Simulation summary

Formula & Space group & expt. & Method & Average volume per atom [Å3/atom] \\
\hline
AlNb₃SnW₃ & R3 & - & hybrid DFT (HSE06) & 17 \\
PdRhSc₂ & Fm3̄m & - & PET-MAD-S 1.6 (machine-learned potential) & 17 \\
chalcopyrite beryllium silicon nitride & I4̄2d & BeSiN2 (Pna21): volume 8.36 Å³/atom (diffraction) & MS-B86bl & 8 \\
Ge₂Ni₂PdV & P4mm & - & hybrid DFT (HSE06) & 13 \\